First-principles data

r2SCAN run on monoclinic Ba₂O₈Ru₃ [C2/m] finished: net magnetic moment μ = 0.00 μB/atom
r2SCAN run on rhombohedral Al₂O₆Sr₃ [R3̄c] finished: B0 = 103 GPa
r2SCAN run on orthorhombic BeMgSe₂ [Pna2₁] finished: enthalpy of formation = -1.17 eV atom⁻¹
Boltzmann equation in r2SCAN run on cubic Ni₃Sb₄Zr₃ [I4̄3d] finished: coherence fraction κC/(κP + κC) at 300 K from r2SCAN BTE calculations = 8.00 %, max-to-min anisotropy ratio of the phonon thermal conductivity at 300 K from r²SCAN BTE calculations = 1.00, lattice contribution to the thermal conductivity along the least conducting axis at 300 K, calculated by solving the BTE with the r²SCAN functional = 3.82 W/(m·K), mean phonon Γ/ω (r2SCAN, 300 K) = 0.8 %, r2SCAN BTE lattice thermal conductivity at 300 K, averaged over x, y and z = 3.82 W/(m·K); vs experimental value: thermal conductivity 4.588 W/(m K) (300 K)